* ScNaSe2O6 in #62: PBEsol volume 14 Å³/atom [expt.: volume 14.24 Å³/atom (298 K, diffraction)]